Calculated properties

PBEsol gives Ge5SSe2Te2 (Cm, No. 8) (-4.5% (001) biaxial strain, out-of-plane dimension fixed) a mean in-plane stress (negative in compression) of -6.259 GPa. r2SCAN gives Ba2Zr2N3F3 (P4mm, No. 99) (remark: doubtful) a density of states within about 0.2 eV of the Fermi energy of 0.133 states/eV per atom. PBEsol predicts that KNi2Se2 (I4/mmm) has a cell volume per atom of 19 A^3/atom. As measured, KNi2Se2 (I4/mmm) has a volume of 20.49 Å³/atom (300 K, diffraction). PET-OMat-S (machine-learned potential) predicts that a two-dimensional crystal of MoS2 (in-plane εxx = εyy = +2%) has a strain-induced change in total energy of 8.139 meV per atom and a mean in-plane stress (σxx + σyy)/2 (negative in compression) of 2.019 N/m.